{"formula": "CuTe", "sg": "F-43m", "xc": "r2SCAN", "V/N [Å3/atom]": 25, "experiment": "CuTe (Pmmn): volume = 22.45 Å³/atom (diffraction)"}